DFT results

According to GGA-PBE, SiO2 (space group P6222) (-1% biaxial strain in the (11-20) plane) has a volume per atom of 14.1 Å³/atom. Experimentally, unstrained SiO2 (P6222) has a volume of 13.23 Å³/atom (diffraction).